Calculated properties

crystal; space group; system; experimental value; theory; volume [Å³/atom]
NaBiSe2; No. 166; -; -; PBEsol; 26
La2Cu; Pnnm; -; -; BLYP; 34
Cd5S3Te2; I-4m2; -0.75% uniaxial strain along [001]; -; PET-OMAD-S+D3(BJ) (machine-learned potential); 27
ScInAlN3; No. 156; at a pressure of 2 GPa; -; MS-B86bl; 11
rhombohedral NiF3; No. 167; -; -; MACE-MPA-0 (machine-learned potential); 12
CuAg2C3N3S3; Cm; -; -; PBEsol; 20
AlB4N5; No. 119; at a pressure of 2.5 GPa; -; PBEsol; 7
Ca2Mg3Au; R-3m; -; -; optPBE-vdW; 25
Zr2CP; P4/mmm; -; -; PBEsol; 15
4H-SnS2; -; -; -; r2SCAN+rVV10; 23
Au6Cu; No. 123; -; -; LDA; 17
KInCl3; R3; -0.5% biaxial strain in the (0001) plane; -; PET-OMAD-S (machine-learned potential); 31
CsAgOsO4; No. 82; -; -; MACE-MPA-0 (machine-learned potential); 24
Cs2HgTe; No. 225; -; -; HSE06; 47
CsNO2; No. 44; -; -; SevenNet-0 (machine-learned potential); 26
Mg4ZnS2Te3; No. 160; -; -; PBE0; 28
tetragonal CsAgCl2; -; -; CsAgCl2 (Cmcm): volume 29.84 Å³/atom (diffraction); rev-vdW-DF2; 31
HgZn3Se4; No. 215; -; -; PET-OMat-S (machine-learned potential); 25
Ti2PtAu; No. 65; -; -; OFR2; 16
Ag2HgGeSSe3; No. 8; -; -; r2SCAN; 26
Cd2GeO4; No. 12; -; Cd2GeO4 (Pnma): volume 13.54 Å³/atom (diffraction); r2SCAN; 12
Pb2Si2CGe3; No. 8; -; -; PET-OMAD-S (machine-learned potential); 23
Cu3AsSe4; No. 215; -; -; TM; 21
LiCuGa2Se2S2; No. 5; -; -; r2SCAN; 21
ScAl3N4; No. 38; -; -; r2SCAN; 11
SrHN; No. 63; -; -; PBEsol; 15
BeZn5Se6; P3m1; -; -; PET-MAD-S 1.6 (machine-learned potential); 22
Ti4Bi2Sb5As; No. 38; under biaxial strain of -1.2% in the (010) plane; -; LDA; 20
ZnSiO3; No. 161; -; ZnSiO3 (C2/c): volume 11.05 Å³/atom (diffraction); HSE06; 8
BaCuIn; No. 187; -; -; SG4; 29
WMoPt4; P4/mmm; +2.4% uniaxial strain along [001]; -; r2SCAN; 15
alpha-quartz SiO2; No. 154; -; volume 13.03 Å³/atom (diffraction); rigid-ion Morse (force field); 13